Within r2SCAN, a film, in (11-20) orientation, of AlO<sub>3</sub>Y (slab thickness of about 8 Å, indexed in the ordered cell, O atoms nearest the surface replaced with Se) is found to have a valence band maximum below the vacuum level of 7.29 eV. A Mo-for-vanadium substitution in CoTe<sub>4</sub>V [P-6m2] (substituted fraction x = 1/4) was studied in PET-OMat-S (machine-learned potential) (remark: doubtful: it includes the strain energy of another functional's geometry), where its ΔE<sub>sub</sub> equals 0.28 eV. Within PBE, a sheet of InGaTe2 (remark: doubtful) is found to have an E<sub>vac</sub> − E<sub>CBM</sub> of 3.84 eV. Within r2SCAN+rVV10, alpha-Al2O3 [R-3c] (remark: doubtful: it includes the strain energy of another functional's geometry) is found to have a formation energy per atom of -3.44 eV/atom. In experiments on it, the formation enthalpy is -1675.7 kJ/mol (corundum, single crystal, 298.15 K, combustion calorimetry). The (110) surface of B1 SSr (t<sub>film</sub> = 4.2 Å) was studied in r2SCAN, where its average nearest-neighbor distance equals 2.812 Å, its film thickness (nucleus to nucleus) equals 2.011 Å and its shortest interatomic distance d<sub>min</sub> equals 2.812 Å. A Ga-for-Sn substitution in rock-salt SnTe [Fm-3m] (substituted fraction x = 1/16) was studied in PBEsol (remark: doubtful), where its ΔE<sub>sub</sub> equals 0.02 eV. A sheet of HgSbS3 [P-1] (1 layer) was studied in LDA, where its valence band maximum below the vacuum level equals 6.07 eV. Within r2SCAN+rVV10, Sb substituting for W in WMoO4 [P-6m2] (1 in 4) (remark: doubtful: it includes the strain energy of another functional's geometry) is found to have a ΔE<sub>sub</sub> of 7.05 eV. Within PBE+D3(BJ), a nanosheet of MoS<sub>4</sub>V [Pmma] (layer count 1) is found to have an electron work function of 5.91 eV. Within PBEsol, a neutral Lu vacancy in LuPd<sub>3</sub> [Pm-3m] (32-atom supercell) is found to have an average outward displacement of the defect's nearest neighbors of -0.052 Å and a largest displacement magnitude among host-lattice atoms of 0.052 Å. Within optB88-vdW, a sheet of WMo2S6 [Cm] (4 layers) is found to have a computed energy gap of 0.85 eV. Al<sub>3</sub>CuNi [P-3m1] was studied in SevenNet-l3i5 (machine-learned potential), where its C<sub>44</sub> equals 41.73 GPa, its polycrystalline Poisson's ratio ν (Hill average) equals 0.343, its longitudinal wave velocity of the polycrystalline aggregate equals 6.370 km/s, its polycrystalline shear wave velocity equals 3.112 km/s and its θ<sub>D</sub>^el equals 428.9 K. Within r2SCAN+D3(BJ), Mo<sub>3</sub>NbSe<sub>8</sub> [Pmm2] is found to have a formation energy per atom of -0.80 eV/atom. Within PBEsol, the (11-20) surface of GaAlInP3 [P3m1] (9.9 Å film) is found to have a valence band maximum below the vacuum level of 5.40 eV. Within PBEsol, Al<sub>4</sub>P<sub>3</sub>Sb [P-43m] is found to have a volume per atom of 22.4 Å3/atom. Bi<sub>2</sub>SiZn [I-42d] was studied in PBEsol, where its formation energy per atom equals 0.25 eV/atom. Within LDA, Mn3CoIr2Ge6 [Cmmm] (remark: doubtful: it includes the strain energy of another functional's geometry) is found to have a ΔE<sub>mix</sub> vs. P6/mmm MnCoGe<sub>2</sub> and P6/mmm MnIrGe<sub>2</sub> of -15.18 meV/atom. Within PBE+D3, a nanosheet of Cl<sub>2</sub>Zn [P4<sub>2</sub>/nmc] (2-layer slab) is found to have a valence band maximum below the vacuum level of 7.67 eV. Within PET-MAD-S 1.6 (machine-learned potential), GeSiO4 [Cmmm] is found to have a volume per atom of 8.5 Å3/atom. Within PBEsol, Ge<sub>2</sub>PbSi [Pmm2] is found to have a D(E) averaged from about 0.4 eV below to about 0.4 eV above E<sub>F</sub> of 0.112 states/eV per atom. Within HSE06@PBE, the (10-10) surface of 4H-CSi [P6<sub>3</sub>mc] (5.3 Å layer with hydrogen surface passivation) is found to have a valence band maximum below the vacuum level of 5.74 eV. The (111) surface of antifluorite K<sub>2</sub>S (t<sub>film</sub> = 16.6 Å) was studied in LDA, where its E<sub>vac</sub> − E<sub>CBM</sub> equals 1.31 eV. Within PBE, the (010) surface of Ag<sub>2</sub>Br<sub>3</sub>Li [Cmmm] (t<sub>film</sub> = 8.4 Å) (remark: doubtful: it includes the strain energy of another functional's geometry) is found to have a surface energy of 0.07 J/m^2. Within PBE+D3(BJ), a sheet of hexagonal GaTe [P63/mmc] (1 layer) is found to have a computed energy gap of 1.52 eV. Experiment gives GaTe (P63/mmc) a smallest direct gap of 1.45 eV (film, optical transmission).